Task: estimate the DFT-r2SCAN result for HfZrGeSiO8 (P-1).
Answer: density 6.509 g cm⁻³, avg. NN distance rNN 1.868 angstrom, unit-cell edge length a 4.605 angstrom, lattice constant b 5.486 angstrom, cell parameter along the c axis 5.490 angstrom and average distance from the Zr site to its 6 nearest neighbors 2.078 angstrom

Task: estimate the DFT-r2SCAN result for SnTi2BaO6 (P4/mmm).
Answer: density 5.989 g cm⁻³, avg. NN distance rNN 2.133 angstrom, unit-cell edge length a 3.962 angstrom, cell parameter along the c axis 7.907 angstrom and average distance from the Ba site to its 12 nearest neighbors 2.821 angstrom

Task: estimate the DFT-PBE result for GaAlScN3 (C2/c).
Answer: density 5.093 g cm⁻³, avg. NN distance rNN 2.083 angstrom, unit-cell edge length a 5.197 angstrom, lattice constant b 9.259 angstrom, cell parameter along the c axis 5.236 angstrom and lattice angle β of the conventional cell 108.1 °

Q: What does DFT-PBEsol give for caesium sulphide (Cs2S) (Pnma)?
A: The density is 4.258 g cm⁻³, the avg. NN distance rNN is 3.388 angstrom, the unit-cell edge length a is 8.522 angstrom, the lattice constant b is 5.294 angstrom, the cell parameter along the c axis is 10.30 angstrom and the average distance from the Cs site to the atoms in its nearest-neighbour shell is 3.447 angstrom.
Experimentally, it has a density of 4.19 g/cm³ (direct density measurement) and a = 8.571, b = 5.383, c = 10.385 Å (diffraction, on the paper's own axes).

Q: What does DFT (LDA) give for Al3B3N4Sb2 (Cm)?
A: The density is 4.197 g cm⁻³, the avg. NN distance rNN is 1.735 angstrom, the unit-cell edge length a is 14.89 angstrom, the lattice constant b is 2.757 angstrom, the cell parameter along the c axis is 9.612 angstrom and the lattice angle β of the conventional cell is 124.1 °.

Task: estimate the rev-vdW-DF2 result for ZrGeO4 (P-4m2).
Answer: density 5.850 g cm⁻³, avg. NN distance rNN 1.960 angstrom, unit-cell edge length a 3.455 angstrom, cell parameter along the c axis 5.419 angstrom and average distance from the Zr site to its 4 nearest neighbors 1.991 angstrom

Q: What does DFT-PBEsol give for ReP2 (P63/mmc)?
A: The density is 8.916 g cm⁻³, the avg. NN distance rNN is 2.408 angstrom, the unit-cell edge length a is 3.762 angstrom, the cell parameter along the c axis is 7.541 angstrom and the average distance from the P site to its 3 nearest neighbors is 2.442 angstrom.
As measured, ReP2 (cubic) has a density of 8.83 g/cm³.

Q: What does DFT-PBE give for Ga3YN4 (P-6m2)?
A: The density is 5.616 g cm⁻³, the avg. NN distance rNN is 2.092 angstrom, the unit-cell edge length a is 3.676 angstrom, the cell parameter along the c axis is 8.946 angstrom and the average distance from the Y site to its 3 nearest neighbors is 2.123 angstrom.

Task: estimate the DFT-PBEsol result for Mg3SeTe2 (I-4m2).
Answer: density 3.659 g cm⁻³, avg. NN distance rNN 2.690 angstrom, unit-cell edge length a 4.448 angstrom, cell parameter along the c axis 18.68 angstrom and average distance from the Mg site to its 4 nearest neighbors 2.717 angstrom

Q: What does DFT-PBEsol give for hafnium(IV) silicate (HfSiO4) (I-4m2)?
A: The density is 6.674 g cm⁻³, the avg. NN distance rNN is 1.829 angstrom, the unit-cell edge length a is 3.712 angstrom, the cell parameter along the c axis is 9.773 angstrom and the average distance from the Si site to its 6 nearest neighbors is 1.834 angstrom.
In the lab, HfSiO4 (hafnon, I41/amd) shows a density of 6.976 g/cm³ (X-ray).

Task: estimate the PBE+D3(BJ) result for W3ZrS8 (Pmm2).
Answer: density 6.817 g cm⁻³, avg. NN distance rNN 2.427 angstrom, unit-cell edge length a 3.226 angstrom, lattice constant b 12.03 angstrom, cell parameter along the c axis 5.643 angstrom and average distance from the Zr site to its 6 nearest neighbors 2.515 angstrom

Task: estimate the DFT-PBE result for WZ indium monophosphide.
Answer: density 4.578 g cm⁻³, avg. NN distance rNN 2.578 angstrom, unit-cell edge length a 4.207 angstrom, cell parameter along the c axis 6.901 angstrom and average distance from the P site to its 4 nearest neighbors 2.580 angstrom
Experimentally, InP (P63mc) has a = 4.142, c = 6.801 Å (nanostructure, X-ray diffraction). Experimentally, InP (cubic -43m, F-43m) has a density of 4787 kg/m³.

Q: What does DFT-PBEsol give for double perovskite Ba2MnWO6 (Fm-3m)?
A: The density is 7.414 g cm⁻³, the avg. NN distance rNN is 2.148 angstrom, the unit-cell edge length a is 8.173 angstrom and the average distance from the Mn site to its 6 nearest neighbors is 2.151 angstrom.
Measurements on it find a = 8.187 Å (cubic double perovskite, 2 K, neutron powder diffraction).

Q: What does DFT-r2SCAN give for ordered Ga0.5Al0.5As (Cm)?
A: The density is 4.486 g cm⁻³ and the avg. NN distance rNN is 2.455 angstrom.

Q: What does DFT-PBE give for HGaO2 (Pa-3)?
A: The density is 5.490 g cm⁻³, the avg. NN distance rNN is 1.412 angstrom, the unit-cell edge length a is 4.990 angstrom and the minimum nearest-neighbour distance for Ga is 2.052 angstrom.
As measured, HGaO2 (phase not stated) has a density of 5.23 g/cm³ (orthorhombic).

Q: What does rev-vdW-DF2 give for SnPbS2 (P21/m)?
A: The density is 6.318 g cm⁻³.
Measurements on SnPbS2 (teallite, Pnma) find a density of 6.567 g/cm³ (calculated from X-ray cell).

Q: What does DFT-PBE give for vanadium disilicide (VSi2) (I4/mmm)?
A: The density is 4.587 g cm⁻³, the avg. NN distance rNN is 2.573 angstrom, the unit-cell edge length a is 3.149 angstrom, the cell parameter along the c axis is 7.821 angstrom and the average distance from the V site to its 10 nearest neighbors is 2.582 angstrom.
Experimentally, VSi2 (hexagonal, P6222) has a density of 4.7 g/cm³.

Task: estimate the DFT-PBEsol result for NiMnF4 (Cmmm) (remark: not the ground state).
Answer: density 4.393 g cm⁻³, avg. NN distance rNN 2.017 angstrom, unit-cell edge length a 6.685 angstrom, lattice constant b 6.734 angstrom, cell parameter along the c axis 3.185 angstrom and average distance from the Mn site to its 6 nearest neighbors 2.098 angstrom

Q: What does DFT-PBE give for Au2PbSnO4 (P-3m1)?
A: The density is 9.200 g cm⁻³.

Q: What does DFT-PBE give for B3 beryllium telluride?
A: The density is 4.981 g cm⁻³, the avg. NN distance rNN is 2.455 angstrom, the unit-cell edge length a is 5.669 angstrom and the average distance from the Be site to its 4 nearest neighbors is 2.455 angstrom.
When it is measured, the density is 5.09 g/cm³ and a = 5.59 Å (zincblende).

Q: What does DFT-PBEsol give for Bi2MnNbBa (I-4m2)?
A: The density is 8.647 g cm⁻³, the avg. NN distance rNN is 2.961 angstrom, the unit-cell edge length a is 4.189 angstrom, the cell parameter along the c axis is 15.39 angstrom and the average distance from the Bi site to its 4 nearest neighbors is 2.811 angstrom.

Q: What does DFT-r2SCAN give for LaRhSn3 (I4mm)?
A: The density is 7.905 g cm⁻³, the avg. NN distance rNN is 2.746 angstrom, the unit-cell edge length a is 4.785 angstrom, the cell parameter along the c axis is 10.97 angstrom and the average distance from the Sn site to the atoms in its nearest-neighbour shell is 2.886 angstrom.

Task: estimate the DFT-PBEsol result for CSi2O6 (C2).
Answer: density 2.922 g cm⁻³, avg. NN distance rNN 1.488 angstrom, unit-cell edge length a 7.569 angstrom, lattice constant b 4.843 angstrom, cell parameter along the c axis 5.092 angstrom and lattice angle β of the conventional cell 91.18 °

Q: What does rev-vdW-DF2 give for vanadium trichloride (VCl3) (R-3)?
A: The density is 2.991 g cm⁻³, the avg. NN distance rNN is 2.368 angstrom, the unit-cell edge length a is 5.935 angstrom, the cell parameter along the c axis is 17.18 angstrom and the average distance from the V site to its 6 nearest neighbors is 2.368 angstrom.
Experimentally, it has a density of 2.87 g/cm³ (X-ray density) and a = 6.012 Å (BiI3 type).

Task: estimate the DFT-PBE result for dolomite-type MgB2SnO6.
Answer: density 4.356 g cm⁻³, avg. NN distance rNN 1.533 angstrom, unit-cell edge length a 4.766 angstrom, cell parameter along the c axis 15.15 angstrom and average distance from the Mg site to its 6 nearest neighbors 2.133 angstrom
Experiment gives MgB2SnO6 (R-3) a = 4.707, c = 14.93 Å (diffraction).

Q: What does DFT-PBEsol give for zinc tin nitride (ZnSnN2) (R3m)?
A: The density is 6.522 g cm⁻³, the avg. NN distance rNN is 2.037 angstrom, the unit-cell edge length a is 3.381 angstrom, the cell parameter along the c axis is 16.37 angstrom and the average distance from the Sn site to its 4 nearest neighbors is 2.090 angstrom.

Task: estimate the DFT-PBE result for PbYbTe2 (R-3m).
Answer: density 7.768 g cm⁻³, avg. NN distance rNN 3.215 angstrom, unit-cell edge length a 4.570 angstrom, cell parameter along the c axis 22.53 angstrom and average distance from the Yb site to its 6 nearest neighbors 3.192 angstrom

Task: estimate the DFT-PBEsol result for PtIrSi (Pm).
Answer: density 16.12 g cm⁻³, avg. NN distance rNN 2.386 angstrom, unit-cell edge length a 6.149 angstrom, lattice constant b 3.727 angstrom, cell parameter along the c axis 6.152 angstrom and lattice angle β of the conventional cell 114.5 °

Q: What does DFT-PBEsol give for Zr3Ag (Pm-3m) (-1% biaxial strain in the (001) plane)?
A: The density is 7.780 g cm⁻³, the avg. NN distance rNN is 3.041 angstrom, the minimum first-shell distance around Ag is 3.041 angstrom, the longest Ag–X distance (X = first-shell neighbor) is 3.077 angstrom and the strain along the (001) plane normal is 1.342 %.

Q: What does DFT-r2SCAN give for titanium digermanide (TiGe2) (I4/mmm)?
A: The density is 6.652 g cm⁻³, the avg. NN distance rNN is 2.755 angstrom, the unit-cell edge length a is 3.362 angstrom, the cell parameter along the c axis is 8.529 angstrom and the minimum nearest-neighbour distance for Ti is 2.755 angstrom.
Experimentally, TiGe2 (TiSi2 type, Fddd) has a density of 6.69 g/cm³ (X-ray).

Q: What does DFT-PBE give for Ba3Cd2Bi3 (P-4m2)?
A: The density is 6.603 g cm⁻³, the avg. NN distance rNN is 3.495 angstrom, the unit-cell edge length a is 4.967 angstrom, the cell parameter along the c axis is 12.88 angstrom and the average distance from the Cd site to the atoms in its nearest-neighbour shell is 3.466 angstrom.

Q: What does DFT-PBE give for Hf5PbBa4O15 (P4/mmm)?
A: The density is 8.545 g cm⁻³, the avg. NN distance rNN is 2.264 angstrom, the unit-cell edge length a is 4.188 angstrom, the cell parameter along the c axis is 20.93 angstrom and the average distance from the Hf site to its 6 nearest neighbors is 2.094 angstrom.